Crystal	Symmetry	System	Method	Remark	Result	lab value
ScCu3In2O6	#12	-0.75% uniaxial strain parallel to [100]	PBE	-	effective mass of electrons 0.53 m0	-
WTaS4	R3m	-	PBE+D3(BJ)	-	density ρ 7.624 g/cc; mean nearest-neighbour (NN) spacing 2.435 Å; a 3.230 Å; cell length c 35.65 Å; mean Ta-site bond distance (CN = 6) 2.450 Å	-
ZrN	P63/mmc	-	PBEsol	doubtful	⟨vF⟩ 5.643 10⁵ m/s	-
GeSc4Te7	#164	-	LAK	-	hole effective mass mh* harmonically averaged over directions 0.409 m0	-
Cu2GaScO4	#164	-	PBE	-	formation energy -1.82 eV per atom	-
ordered CuIn0.5Ga0.5O2	#187	-	PBEsol	doubtful: the gap is so narrow that the bands may be inverted	hole effective mass mh* harmonically averaged over directions 3.000 m0	-
ordered WS1.75Se0.25	#156	+2.4% (0001) biaxial strain	PBE+D3(BJ)	-	a 3.245 Å; cell length c 24.26 Å; density ρ 7.798 g/cc; mean nearest-neighbour (NN) spacing 2.435 Å; smallest first-neighbour distance of tungsten 2.419 Å; d_max from W to its first coordination shell 2.535 Å	-
NbMoRu6	P4/mmm	+2% biaxial strain in the (001) plane	PET-OMat-S (machine-learned potential)	-	cell volume per atom 14.8 Å³ per atom	-
HfTi2N3	#139	+0.75% (001) biaxial strain	LDA	-	theoretical bandgap energy 0.00 eV	-
t-tellurium	-	P = 2 GPa	r2SCAN+rVV10+SOC	without LO-TO splitting	maximum zone-center phonon frequency (no LO-TO splitting) 133 cm⁻¹	Te (trigonal, P3121) at ambient pressure: highest zone-centre phonon = 140 cm⁻¹ (300 K, Raman scattering)
ordered In0.6Ga0.4Sb0.4As0.6	#160	-	SevenNet-0 (machine-learned potential)	-	formation energy -0.19 eV per atom	-
ordered Mg0.125Zn0.875O	#12	+0.5% (001) biaxial strain	PBEsol	-	E_strain 0.339 meV per atom; average of the two in-plane principal stresses (tension taken as positive) 1.315 GPa	-
rhombohedral graphite (carbon)	#166	initial space group R-3m, form 2	LDA	-	energy difference ΔE with respect to the P63/mmc phase 0.13 meV per atom	-
PbZrS3	#62	-	PBE	-	cell volume per atom 25.1 Å³ per atom	volume = 23.63 Å³/atom (diffraction)
ordered AlP0.25As0.5Sb0.25	#6	+0.8% uniaxial strain parallel to [001]	PBEsol	-	a 5.708 Å; lattice parameter b 4.064 Å; cell length c 8.206 Å; density ρ 3.581 g/cc; mean nearest-neighbour (NN) spacing 2.451 Å; smallest first-neighbour distance of arsenic 2.450 Å	-
HfNiGe	#216	-	LAK	without LO-TO splitting	maximum zone-center phonon frequency (no LO-TO splitting) 249 cm⁻¹	-
Li2LuCl5	#87	-	HSE06@PBE	-	theoretical bandgap energy 6.45 eV	-
Al3PAs2	#44	-0.5% uniaxial strain parallel to [010]	PBEsol	-	d_max from P to its first coordination shell 2.390 Å; average transverse strain 0.131 %	-
Sc2FeO3S	#187	collinear AFM, moments changing sign from one (10-10) plane to the next	PBEsol	-	density ρ 3.842 g/cc; mean nearest-neighbour (NN) spacing 2.063 Å	-
hR6-calcium disilicide	-	-	r2SCAN	-	cell volume per atom 21.9 Å³ per atom	CaSi2 (P-3m1): volume = 22.25 Å³/atom (diffraction)
Li2MnV3O10	#6	-	PBE+U	-	theoretical k-mesh bandgap (can be wider than the actual bandgap, values under 0.1 eV given as 0) 0.62 eV	-
RbScH4	#119	-	MACE-MPA-0+D3(BJ) (machine-learned potential)	-	softest optical mode frequency at q = 0 (negative if unstable) -232.7 cm⁻¹	-
PbNi2O3	#65	-	LDA	doubtful	formation energy -1.00 eV per atom	-
Eu2ZnB6O12	#148	-	PBE+U	-	cell volume per atom 11.2 Å³ per atom	-
Co2Te2O9	#43	-	r2SCAN	-	theoretical k-mesh bandgap (can be wider than the actual bandgap, values under 0.1 eV given as 0) 0.00 eV	-
Ti2AgAl	#123	-	PET-OMat-S (machine-learned potential)	-	GH 49.88 GPa; E_VRH 129.5 GPa; second-order elastic constant C11 153.9 GPa; second-order elastic constant C12 72.65 GPa; second-order elastic constant C13 88.74 GPa; second-order elastic constant C33 155.1 GPa	-
MnP-type nickel monosilicide	-	-	MACE-MPA-0 (machine-learned potential)	-	cell volume per atom 12.1 Å³ per atom	volume = 12.09 Å³/atom (diffraction)
NbSn3S4Se4	-	2D sheet	revPBE	doubtful	E_vac − EF 5.34 eV	-
Na2CaNI	#123	-3% uniaxial strain parallel to [100]	PBEsol	doubtful: it includes the strain energy of another functional's geometry	E_strain -0.568 meV per atom	-
ordered Mg0.5Zn0.5O	#6	-1% (010) biaxial strain	PBEsol	-	d_max from Zn to its first coordination shell 1.999 Å; lattice strain Δd/d0 of the (010) planes 1.106 %	-
ordered Sr0.5Ca0.5TaO3	#121	-	PBE	-	formation energy -2.84 eV per atom	-
WSTe	#164	-2.25% equibiaxial strain in (0001), other strain components zero	PBE+D3(BJ)	-	E_strain 15.99 meV per atom; average of the two in-plane principal stresses (tension taken as positive) -5.700 GPa	-